Sr2CrSbO6 (Fm-3m); r2SCAN+rVV10; mean atomic volume: 12.1 Å^3/atom
MgCoNi2B2 (P6222, hexagonal), non-spin-polarized; r2SCAN; rigidity modulus: 105 GPa; Young's modulus: 270 GPa
LiCaAuGe (F-43m, cubic); r2SCAN; mean atomic volume: 18.5 Å^3/atom
Na2ZnSe2 (Ibam); HSE06; theoretical direct band gap: 2.82 eV; calculated density: 3.73 g/cc; decomposition energy ΔE_d (compound minus competing phases): 5 meV atom⁻¹; vs measured: band gap = 2.9 eV (powder, diffuse reflectance)
NaLi2AlH6 (R3, rhombohedral); r2SCAN; calculated density: 1.27 g/cc; decomposition energy ΔE_d (compound minus competing phases): 16 meV atom⁻¹; atomization energy per atom: 2.49 eV atom⁻¹
CoZr4S8 (Pm, monoclinic); r2SCAN (remark: the magnetic order is undecided); total magnetic moment per atom: 0.08 μB per atom
NiVCl6 (R-3, rhombohedral); r2SCAN+rVV10; total magnetic moment per atom: 0.00 μB per atom
Ni3Fe2TiO8 (P4332, cubic); r2SCAN+U; mean atomic volume: 10.4 Å^3/atom
FeCoIr2 (Pmm2, orthorhombic); r2SCAN; maximum local magnetic moment: 3.08 μB; magnetization: 0.00 T; modulus of the electron spin polarization P(E_F): 0.0 %; lowest energy among non-FM spin configurations, referenced to FM: -116 meV per magnetic atom
VBr4 (Cmmm, orthorhombic); r2SCAN+rVV10; ΔH_f: -0.93 eV atom⁻¹
Li2Sr2BN3 (R-3m); r2SCAN+rVV10; total magnetic moment per atom: 0.00 μB per atom
NaTaS2 (P63/mmc); r2SCAN; calculated density: 6.30 g/cc; decomposition energy ΔE_d (compound minus competing phases): -44 meV atom⁻¹; atomization energy per atom: 5.11 eV atom⁻¹
LiHF2 (R-3m, rhombohedral); HSE06; theoretical direct band gap: 10.72 eV
EuRhSb (Pnma); r2SCAN; total magnetic moment per atom: 0.00 μB per atom
CsCrF4 (P-62m, hexagonal); r2SCAN+rVV10; total magnetic moment per atom: 0.00 μB per atom
Mg2NiRu3Sn2 (P-4m2, tetragonal); r2SCAN (remark: the magnetic order is undecided); maximum local magnetic moment: 0.22 μB; magnetization: 0.03 T; modulus of the electron spin polarization P(E_F): 4 %; lowest energy among non-FM spin configurations, referenced to FM: 2 meV per magnetic atom